First-principles data

Task: estimate the B3LYP result for LaCuS2 (P21/c) (at 4 GPa).
Answer: theoretical smallest direct gap 2.636 eV

Task: estimate the r²SCAN result for Cu4NaSe3 (P4/mmm, No. 123).
Answer: volume 18.3 Å³/atom

Q: What does DFT-LDA give for RuWN2 (Pmm2, No. 25)?
A: The density is 12.75 g/cm³, the mean distance to the nearest neighbour is 2.099 Å, the lattice constant a is 2.782 Å, the lattice constant b is 2.867 Å, the lattice constant c is 5.111 Å and the mean distance from the Ru site to its 6 nearest neighbours is 2.241 Å.

Q: What does r²SCAN give for Mo3Nb (Cmmm, No. 65)?
A: The volume is 16.2 Å³/atom.

Task: estimate the GGA-PBEsol result for Si2CGe (P3m1) (+1.6% uniaxial strain along [11-20]).
Answer: density of states within about 0.2 eV of the Fermi level 0.186 states/eV per atom and uniaxial stress, positive in tension 1.804 GPa

Task: estimate the GGA-PBEsol result for Co2RuTa (P4/mmm, No. 123).
Answer: elastic Debye temperature 467.5 K

Q: What does r²SCAN+rVV10 give for SiC (P63/mmc) (remark: without LO-TO splitting)?
A: The highest zone-center phonon is 1023 cm-1.
When SiC (3-layer polytype, F-43m) is measured, the highest zone-centre phonon is 795 cm⁻¹ (Raman).

Task: estimate the PET-OMat-S (machine-learned potential) result for CdSn2O5 (Cmcm).
Answer: volume 14.7 Å³/atom

Q: What does r²SCAN+rVV10 give for SnRe3S4Se4 (Pmm2, No. 25)?
A: The theoretical band gap is 0.00 eV.

Task: estimate the GGA-PBE result for ordered Sn0.2Si0.8C (P3m1, No. 156) (+0.5% (11-20) biaxial strain).
Answer: lowest optical phonon at the zone centre (negative if imaginary) 102.0 cm⁻¹

Task: estimate the GGA-PBE result for W3Ti2NbN6 (P3m1, No. 156) (at 5 GPa).
Answer: density of states within about 0.4 eV of the Fermi level 0.402 states/eV per atom

Task: estimate the PBE+D2 result for 2H-aluminium nitride (uniaxially strained by +1% along [0001]).
Answer: lowest optical phonon at the zone centre (negative if imaginary) 225.0 cm⁻¹

Q: What does mBJ give for MnCdTe2 (R3m) (spins ferromagnetic)?
A: The theoretical band gap is 0.90 eV.
As measured, MnCdTe2 (alloy, F-43m) has a band gap of 2.2 eV (293 K, optical absorption edge).

Q: What does rVV10 give for GeBi2Ga2Te7 (P-3m1, No. 164)?
A: The formation energy is -0.15 eV/atom.

Q: What does AM05 give for VHI (P63/mmc, No. 194) (at 6 GPa)?
A: The theoretical band gap is 0.00 eV.

Q: What does MS2 give for ordered Hf0.5Zr0.5N (C2/m, No. 12) (remark: doubtful: it includes the strain energy of another functional's geometry)?
A: The formation energy is -1.87 eV/atom.

Q: What does DFT-LDA give for fcc elemental rhodium?
A: The density is 12.89 g/cm³, the mean distance to the nearest neighbour is 2.657 Å, the lattice constant a is 3.757 Å and the mean distance from the Rh site to its 12 nearest neighbours is 2.657 Å.
When it is measured, the density is 12.3 g/cm³ (293 K) and a = 3.803 Å (fcc, 293 K).

Q: What does GGA-PBE give for Sm2CoGa8 (P4/mmm)?
A: The lattice constant a is 4.287 Å and the lattice constant c is 11.28 Å.
Experimentally, Sm2CoGa8 (P4/mmm) has a = 4.264, c = 11.14 Å (Ho2CoGa8 type).

Q: What does PBE+D3(BJ) give for CuAgO (Cmcm, No. 63)?
A: The theoretical band gap is 0.76 eV.

Task: estimate the GLLB-SC result for GaIn2P3 (P3m1, No. 156) (+1.5% (0001) biaxial strain).
Answer: hole mass (harmonic mean over directions) 0.204 m_e

Task: estimate the PET-OMat-S (machine-learned potential) result for IrWO4 (P-421m, No. 113).
Answer: lowest optical phonon at the zone centre (negative if imaginary) -204.5 cm⁻¹

Task: estimate the GGA-PBE result for Ge2BiGa3S8 (C222, No. 21).
Answer: formation energy -0.26 eV/atom

Task: estimate the GGA-PBE result for SnBa2 (Pnma, No. 62) (uniaxially strained by +3% along [001]).
Answer: longest distance from Ba to its first shell of neighbours 3.736 Å and mean transverse strain -0.980 %

Task: estimate the SCAN result for ordered Ge0.5Si0.5O2 (Cmmm, No. 65) (lattice parameters set to SnSiO4 values).
Answer: hole mass (harmonic mean over directions) 1.425 m_e

Q: What does r²SCAN give for TiSiC2 (P63mc, No. 186) (lattice parameters set to HfSiC2 values)?
A: The theoretical smallest direct gap is 1.494 eV.

Q: What does GGA-PBE give for a two-dimensional structure of GeSb2Se4 (-1% in-plane uniaxial strain perpendicular to the shortest lattice vector) (remark: doubtful)?
A: The ionization potential is 4.80 eV.

Q: What does r²SCAN give for TaRuSn2O6 (Fm-3m, No. 225)?
A: The magnetic moment is 0.10 μB/atom.

Task: estimate the GGA-PBE result for ZnSnO3 (zinc tin trioxide) (R3c, No. 161) (-1.2% (0001) biaxial strain).
Answer: hole mass (harmonic mean over directions) 1.999 m_e, energy relative to the unstrained cell 3.681 meV/atom and mean in-plane stress, positive in tension -3.980 GPa

Task: estimate the GGA-PBEsol result for Ta2Si3C5 (I-4m2) (-0.8% biaxial strain in the (001) plane).
Answer: lattice constant a 3.161 Å, lattice constant c 23.53 Å, density 7.151 g/cm³, mean distance to the nearest neighbour 1.938 Å, shortest distance from Ta to its first shell of neighbours 2.059 Å and longest distance from Ta to its first shell of neighbours 2.074 Å

Q: What does rev-vdW-DF2 give for ReNbS2Se2 (P3m1, No. 156)?
A: The formation energy is -0.67 eV/atom.

Task: estimate the PET-MAD-S 1.6 (machine-learned potential) result for Ge2Pb5C (Pm, No. 6) (remark: doubtful: it relaxed to a cell whose proportions differ from the given one's by over 8%).
Answer: volume 28.6 Å³/atom

Q: What does GGA-PBE give for W3Mo4 (Fmmm) (+0.8% biaxial strain in the (001) plane)?
A: The density of states within about 0.2 eV of the Fermi level is 0.570 states/eV per atom, the energy relative to the unstrained cell is 2.781 meV/atom and the mean in-plane stress, positive in tension is 3.635 GPa.